First-principles data

We ran SevenNet-0 (machine-learned potential) on Ca₃GeO₅ [I4/mcm] (remark: without LO-TO splitting) and found that its ω_max(Γ) is 772 cm^-1.
We ran MACE-MPA-0 (machine-learned potential) on CoAu5Al2Bi2 [P3m1] (remark: without LO-TO splitting) and found that its ω_max(Γ) is 256 cm^-1.
When MgTaAu₆ [P4/mmm] is calculated with DFT-HSE06 (remark: without LO-TO splitting), the ω_max(Γ) is 211 cm^-1.
When LaHAt₂ [R3m] is calculated with rev-vdW-DF2 (remark: without LO-TO splitting), the ω_max(Γ) is 852 cm^-1.
We ran PET-OMat-S (machine-learned potential) on Y₂MnCuSi₄ [Amm2] (remark: without LO-TO splitting) and found that its ω_max(Γ) is 414 cm^-1.
Measurements on HfSiO4 (I41/amd) find a highest zone-centre phonon of 1018 cm⁻¹ (Raman spectroscopy). When HfSiO4 [F-43m] is calculated with SevenNet-l3i5 (machine-learned potential) (remark: without LO-TO splitting), the ω_max(Γ) is 1053 cm^-1.
When Cu13Co2 [C2/m] is calculated with EAM (force field) (remark: without LO-TO splitting), the ω_max(Γ) is 268 cm^-1.
When AgLiIn₂Te₄ [I-4] is calculated with PET-OMat-S+D3(BJ) (machine-learned potential) (remark: without LO-TO splitting), the ω_max(Γ) is 341 cm^-1.
We ran PET-MAD-S 1.6 (machine-learned potential) on TiIr2 [Pnma] (remark: without LO-TO splitting) and found that its ω_max(Γ) is 289 cm^-1.
When BiNbO4 (Pnna) is measured, the highest zone-centre phonon is 894 cm⁻¹ (powder, Raman scattering at room temperature). We ran SevenNet-l3i5 (machine-learned potential) on BiNbO4 [C2/c] (remark: without LO-TO splitting) and found that its ω_max(Γ) is 742 cm^-1.
When RbHg₂ScTe₄ [I222] is calculated with PET-OMAD-S+D3(BJ) (machine-learned potential) (remark: without LO-TO splitting), the ω_max(Γ) is 252 cm^-1.
We ran PET-OMat-S (machine-learned potential) on In2Pb [Fm-3m] (remark: without LO-TO splitting) and found that its ω_max(Γ) is 79 cm^-1.
When Mg₂Nb₂O₇ [C2/m] is calculated with MACE-MPA-0 (machine-learned potential) (remark: without LO-TO splitting), the ω_max(Γ) is 830 cm^-1.
We ran EAM (force field) on Ta4Pd [Fmmm] (remark: doubtful: it relaxed to a cell whose proportions differ from the given one's by over 8%; without LO-TO splitting) and found that its ω_max(Γ) is 166 cm^-1.
We ran DFT-r2SCAN on tetrataenite (FeNi) (at p = 8 GPa) (remark: without LO-TO splitting) and found that its ω_max(Γ) is 330 cm^-1.
We ran DFT-PBEsol on Ta₆FeP₂ [P-62m] (remark: without LO-TO splitting) and found that its ω_max(Γ) is 361 cm^-1.